{"compound": "rhombohedral VCoSi₄", "space_group": "R3̄m", "method": "PBEsol", "ρ_calc [g/cm3]": 4.509, "mean nearest-neighbour distance [Å]": 2.329, "lattice parameter a [Å]": 3.596, "c-axis lattice parameter [Å]": 43.85, "⟨d⟩ from the V site to its 8 NNs [Å]": 2.548}
{"compound": "hexagonal Na₂Se (sodium selenide)", "space_group": "P6₃/mmc", "system": "cell parameters taken from Na₂S", "method": "PBE", "G_VRH [GPa]": 14.55, "Hill Young's modulus E_H [GPa]": 38.93, "elastic stiffness c11 [GPa]": 76.70, "elastic stiffness c12 [GPa]": 58.14, "elastic stiffness c13 [GPa]": 21.87}
{"compound": "orthorhombic InNiCoZr₂", "space_group": "Cmmm", "system": "+1.5% (001) biaxial strain, out-of-plane dimension fixed", "method": "PBEsol", "computed band gap [eV]": 0.0}
{"compound": "Co3Fe", "space_group": "C2/m", "system": "-2.4% biaxial strain in the (001) plane", "method": "PBEsol", "electronic DOS in a window of about ±0.2 eV centered on the Fermi energy [states/eV per atom]": 1.029, "avg. Fermi velocity v_F [10⁵ m/s]": 2.876, "spin polarisation in the vicinity of the Fermi level [%]": -43.90, "highest spin magnetic moment among all atomic sites [Bohr magnetons]": 2.373, "mean biaxial stress (tension positive) [GPa]": -9.133}
{"compound": "tetragonal GeZr₂O₆", "space_group": "I4/mmm", "method": "revPBE", "remark": "doubtful: it includes the strain energy of another functional's geometry", "formation enthalpy [eV/atom]": -2.4}
{"compound": "TiHfCO", "space_group": "R3m", "method": "SevenNet-l3i5 (machine-learned potential)", "elastic stiffness c44 [GPa]": 68.96, "polycrystalline Poisson's ratio ν (Hill average)": 0.307, "speed of sound (longitudinal, polycrystalline) [km/s]": 5.607, "speed of sound (shear waves, polycrystal) [km/s]": 2.957, "elastic Debye temperature θ_D [K]": 435.7}
{"compound": "Suzuki phase MnNa₆Cl₈", "system": "+1.5% strain applied along the [110] axis", "method": "PBEsol", "mean atomic volume [Å³/atom]": 23, "expt.": "unstrained MnNa6Cl8 (Fm-3m): volume = 23.59 Å³/atom (diffraction)"}
{"compound": "orthorhombic CdZn₂Te₃", "space_group": "Cmc2₁", "method": "MACE-MPA-0 (machine-learned potential)", "formation enthalpy [eV/atom]": -0.5}
{"compound": "hexagonal LiNa₂SbO₄", "space_group": "P6̄m2", "system": "under biaxial strain of -1% in the (0001) plane", "method": "MACE-MPA-0 (machine-learned potential)", "remark": "without LO-TO splitting", "top zone-centre optical mode [cm⁻¹]": 797}
{"compound": "tetragonal ordered CaZr₀.₅Ti₀.₅O₃", "space_group": "P4/mmm", "method": "rigid-ion Morse (force field)", "remark": "without LO-TO splitting", "top zone-centre optical mode [cm⁻¹]": 1045}
{"compound": "hexagonal NiFe₅", "space_group": "P6̄m2", "method": "PBE", "remark": "doubtful", "electronic DOS in a window of about ±0.2 eV centered on the Fermi energy [states/eV per atom]": 1.343, "spin polarisation in the vicinity of the Fermi level [%]": 14.23, "highest spin magnetic moment among all atomic sites [Bohr magnetons]": 1.441}
{"compound": "GeSc₂Te₄", "system": "ultrathin sheet, uniaxial strain ε_xx = +0.8%, x ∥ shortest lattice vector", "method": "WC", "remark": "doubtful", "CBM effective mass [m0]": 1.15}